Simulation summary

Task: estimate the DFT (PBEsol) result for K2CaSnSe4 (space group No. 10).
Answer: volume 28.1 Å3/atom

Q: What does PET-OMAD-S+D3(BJ) (machine-learned potential) give for ilmenite cadmium metastannate (space group No. 148) (uniaxial strain ∥ [11-20]: +2%)?
A: The volume is 12.8 Å3/atom.

Q: What does DFT (PBEsol) give for Mg2Hg3ZnS6 (space group No. 156) (pressurized to 0.5 GPa)?
A: The volume is 23.2 Å3/atom.

Q: What does MACE-MPA-0 (machine-learned potential) give for SrCu3Ge4O12 (space group Im-3)?
A: The volume is 10.1 Å3/atom.

Q: What does r2SCAN meta-GGA give for Sn4HgSeTe4 (space group No. 107)?
A: The volume is 30.6 Å3/atom.

Task: estimate the DFT-LDA result for Ba2SrPbTe4 (space group No. 10).
Answer: volume 37.4 Å3/atom

Task: estimate the DFT (PBEsol) result for TiCo7 (space group Fm-3m) (-2.25% biaxial strain in the (001) plane).
Answer: volume 10.5 Å3/atom

Q: What does rev-vdW-DF2 give for MoW2S8 (space group No. 164)?
A: The volume is 21.9 Å3/atom.

Q: What does r2SCAN meta-GGA give for gadolinium dicarbide (GdC2) (space group No. 15)?
A: The volume is 14.6 Å3/atom.

Q: What does DFT (PBEsol) give for La4Pt2Pd2As3P (space group No. 5) (ε_biax = -1% in the (001) plane)?
A: The volume is 21.2 Å3/atom.

Task: estimate the WC result for Ti2TaAl (space group No. 123).
Answer: volume 16.7 Å3/atom

Q: What does r2SCAN+D3(BJ) give for C12H6N2O2S2 (space group No. 14)?
A: The volume is 11.2 Å3/atom.
In experiments on it, the volume is 11.47 Å³/atom (171 K, diffraction).

Task: estimate the r2SCAN meta-GGA result for Nb8Co4SnSb3 (space group No. 8).
Answer: volume 17.6 Å3/atom

Q: What does DFT-LDA give for GeBi2Se2Te2 (space group No. 166) (pressurized to 6 GPa)?
A: The volume is 24.8 Å3/atom.

Q: What does HSE06 hybrid DFT give for V7Zn (space group No. 139)?
A: The volume is 13.2 Å3/atom.

Task: estimate the CHGNet 0.3.0 (machine-learned potential) result for zirconium dodecaboride (ZrB12) (space group No. 225).
Answer: volume 7.8 Å3/atom
Experimentally, it has a volume of 7.81 Å³/atom (140 K, diffraction).

Task: estimate the HSE06 hybrid DFT result for germanium-III (ε_biax = +0.5% in the (001) plane).
Answer: volume 20.8 Å3/atom
Experiment gives unstrained Ge (P43212) a volume of 20.45 Å³/atom (diffraction).

Task: estimate the DFT (PBEsol) result for WCo3 (space group Pm-3n) (spins alternating (111) planes).
Answer: volume 11.4 Å3/atom
When WCo3 (P63/mmc) is measured, the volume is 11.69 Å³/atom (diffraction).

Q: What does MACE-MPA-0 (machine-learned potential) give for NaAgMnTe2 (space group Cm) (at 1.5 GPa)?
A: The volume is 27.0 Å3/atom.

Task: estimate the DFT (PBEsol) result for K2MoO4 (space group Fd-3m).
Answer: volume 17.2 Å3/atom
As measured, K2MoO4 (C2/m) has a volume of 18.21 Å³/atom (diffraction).

Q: What does CHGNet 0.3.0 (machine-learned potential) give for chalcopyrite copper indium telluride (ε_biax = -2% in the (001) plane)?
A: The volume is 31.1 Å3/atom.
Experimentally, unstrained CuInTe2 (I-42d) has a volume of 29.33 Å³/atom (diffraction).

Task: estimate the MACE-MPA-0 (machine-learned potential) result for Mn3FeZn2Al2 (space group No. 69).
Answer: volume 13.2 Å3/atom

Task: estimate the HSE06 hybrid DFT result for Sc5NiAg4 (space group No. 123).
Answer: volume 19.3 Å3/atom

Task: estimate the SevenNet-l3i5+D3(BJ) (machine-learned potential) result for C26H8Br2F14N2O4 (space group P-1) (at 0.5 GPa).
Answer: volume 11.1 Å3/atom
As measured, C26H8Br2F14N2O4 (P-1) at ambient pressure has a volume of 11.57 Å³/atom (100 K, diffraction).

Q: What does r2SCAN+rVV10 give for Sn5Ge3O8 (space group No. 99) (P4mm chemical order, 50% hetero-pairs)?
A: The volume is 15.8 Å3/atom.

Q: What does SevenNet-l3i5+D3(BJ) (machine-learned potential) give for nevskite (BiSe) (space group P-3m1) (-0.75% uniaxial strain along [1-100])?
A: The volume is 29.1 Å3/atom.
When unstrained BiSe (Fm-3m) is measured, the volume is 26.87 Å³/atom (diffraction).

Task: estimate the DFT (PBEsol) result for Co3Mn2Ru2Ni (space group No. 115).
Answer: volume 11.1 Å3/atom

Task: estimate the HSE06 hybrid DFT result for Ag7Zn3 (space group No. 12).
Answer: volume 16.8 Å3/atom

Q: What does DFT (PBEsol) give for Ag2ZnGeS2Se2 (space group Fmm2)?
A: The volume is 22.5 Å3/atom.

Task: estimate the EAM (force field) result for FePd2PtNi4 (space group Pmmm).
Answer: volume 12.4 Å3/atom

Task: estimate the HSE06 hybrid DFT result for Ca3GeO (space group No. 74).
Answer: volume 21.0 Å3/atom
In experiments on Ca3GeO (Pm-3m), the volume is 21.14 Å³/atom (diffraction).

Task: estimate the DFT (PBEsol) result for CrAu5 (space group C2/m) (-1% uniaxial strain along [001]).
Answer: volume 16.5 Å3/atom